compound  symmetry  system  theory  remark  theoretical largest eigenvalue gap in the neighborhood of the Fermi level [eV]  theoretical highest occupied to lowest unoccupied eigenvalue gap [eV]  observed
Hf4SSe7  P1  -  PBE0@PBE  -  1.771  1.771  -
Ga4As3P  P-43m  -  HSEsol  -  1.259  1.259  Ga4As3P (alloy, F-43m): band gap 1.72 eV (film, photoluminescence)
Au2ClBr  I41md  neutral Cl-on-Br antisite, under -2.4% of biaxial strain in the (001) plane, 32-atom cell  HSE06@PBE  -  2.886  2.886  -
Cd2HgS2Se  P3m1  -  HSE06+D3(BJ)  -  1.069  1.069  -
Zn2CdS2Se  P3m1  -  PBE0@PBE  -  3.031  3.031  -
MgO  -  neutral Mg vacancy, cell size N_atoms = 32  GGA-PBE  doubtful: the moment doesn't fit the electron count, so bands are partly filled on this k-mesh  4.593  0.000  undoped MgO (magnesia, Fm-3m): band gap 7.8 eV
ZrCaO3  P3m1  Hf on the Zr site, +2% biaxial strain in the (0001) plane (indexed on the ordered cell), 1 in 6  GGA-PBEsol  -  3.573  3.573  -
MnS  R-3m  neutral S vacancy, cell size N_atoms = 28  GGA-PBEsol  -  0.381  0.381  -